DFT results

r²SCAN predicts that MoWO<sub>6</sub> (#123) ((001) plane strained biaxially by +1.5%, remaining dimensions unchanged) (remark: without LO-TO splitting) has a highest-frequency Γ mode without LO–TO splitting of 937 cm⁻¹. Experiment gives FePt3 (Pm-3m) at ambient pressure a volume of 14.42 Å³/atom (diffraction). MEAM (force field) predicts that FePt3 (P4/mmm) (at 6 GPa) has an average volume per atom of 13.9 Å³ per atom. CHGNet 0.3.0+D3(BJ) (machine-learned potential) gives GeSiN<sub>2</sub>O (#8) ((001) plane strained biaxially by +2%, remaining dimensions unchanged) a strain energy of 5.416 meV/atom and an average in-plane stress (σ<sub>xx</sub> + σ<sub>yy</sub>)/2 (tensile > 0) of 3.548 GPa. GGA-PBEsol predicts that Ba<sub>2</sub>SnTiO<sub>6</sub> (#123) has an average volume per atom of 13.3 Å³ per atom. GFN1-xTB (tight binding) predicts that SnGe9Si6 (P3m1) (remark: without LO-TO splitting) has a highest-frequency Γ mode without LO–TO splitting of 443 cm⁻¹. PET-OMat-S (machine-learned potential) predicts that GaAlN<sub>2</sub> (#123) (in the ScAlN<sub>2</sub> lattice) has a lowest ω<sub>opt</sub>(Γ) (< 0 if imaginary) of 120.1 cm⁻¹. PET-OMAD-S+D3(BJ) (machine-learned potential) gives Sn<sub>2</sub>Pt<sub>2</sub>S<sub>7</sub>Se (#156) (-0.75% isotropic strain within the (0001) plane) (remark: doubtful: it relaxed to a cell whose proportions differ from the given one's by over 8%) a strain energy of 0.984 meV/atom and an average in-plane stress (σ<sub>xx</sub> + σ<sub>yy</sub>)/2 (tensile > 0) of -1.129 GPa. PBE+D3 predicts that Ga<sub>2</sub>BAs<sub>2</sub>Sb (#8) has an average volume per atom of 21.6 Å³ per atom. GFN1-xTB (tight binding) predicts that Ga<sub>2</sub>Al<sub>2</sub>NP<sub>3</sub> (#6) has a speed of sound (longitudinal, polycrystalline) of 6.240 km s⁻¹, a transverse elastic wave velocity in the polycrystal of 3.481 km s⁻¹ and a Debye characteristic temperature from elastic data of 430.0 K. LDA predicts that PbGe<sub>5</sub>C<sub>2</sub> (#156) (P = 1 GPa) has a DOS near E<sub>F</sub> (about ±0.4 eV) of 0.198 states/eV per atom. LDA gives HfTiS<sub>4</sub> (#164) an average volume per atom of 19.0 Å³ per atom. MACE-MPA-0 (machine-learned potential) predicts that SiNbCN (#123) has an E<sub>f</sub> of -0.04 eV atom⁻¹. In experiments on LiTaO3 (R3c), the volume is 10.56 Å³/atom (diffraction). MACE-MPA-0 (machine-learned potential) gives paraelectric LiTaO<sub>3</sub> an average volume per atom of 11.0 Å³ per atom. PBE+D3(BJ) gives WMoS<sub>2</sub>Se<sub>2</sub> (#6) (+3% [100] uniaxial strain) a longest center-to-vertex distance in the W coordination polyhedron of 2.548 Å and an avg. transverse strain ε<sub>T</sub> of -0.633 %. GGA-PBEsol predicts that SiGe<sub>5</sub>P<sub>8</sub> (#6) has an average volume per atom of 22.2 Å³ per atom. rSCAN gives CdSnSeTe (#25) (in the CdZnSeTe lattice) a DOS near E<sub>F</sub> (about ±0.2 eV) of 0.239 states/eV per atom and an average Fermi velocity of 4.517 10⁵ m/s. Experiment gives Ni (Fm-3m) a volume of 10.94 Å³/atom (293 K, diffraction). SCAN gives Ni (#225) an average volume per atom of 10.3 Å³ per atom. PET-OMAD-S (machine-learned potential) gives MgCd<sub>2</sub>SSe<sub>2</sub> (#44) (-1.2% isotropic strain within the (001) plane) (remark: without LO-TO splitting) a highest-frequency Γ mode without LO–TO splitting of 332 cm⁻¹. PET-OMAD-S (machine-learned potential) gives Sc<sub>7</sub>InN<sub>8</sub> (#10) (-3.6% [001] uniaxial strain) a strain energy of 17.12 meV/atom and a tension-positive uniaxial stress of -13.33 GPa. GGA-PBEsol predicts that TiHf<sub>3</sub>C<sub>3</sub>N (#160) has a DOS near E<sub>F</sub> (about ±0.2 eV) of 0.194 states/eV per atom. PET-MAD-S 1.6 (machine-learned potential) gives PbZnS<sub>2</sub> (#166) a compression modulus of 75 GPa. GGA-PBEsol predicts that YCoS<sub>3</sub> (#221) (remark: doubtful) has a spin polarization near the Fermi level of -29.38 % and a max. atomic spin moment m<sub>s</sub> of 0.263 Bohr magnetons. GGA-PBEsol predicts that SnSi<sub>4</sub>C<sub>5</sub> (#119) (-1.5% isotropic strain within the (100) plane) has a c lattice constant of 22.21 Å, a mass per unit volume of 4.371 g/cc, a mean distance to the closest neighbouring atom of 1.904 Å, a shortest Sn–X distance (X in the first shell) of 2.099 Å, a longest center-to-vertex distance in the Sn coordination polyhedron of 2.104 Å and a relative change in the (100) interplanar spacing of 0.591 %. GGA-PBEsol gives a sheet of InI an electron effective mass m* of 0.21 m0.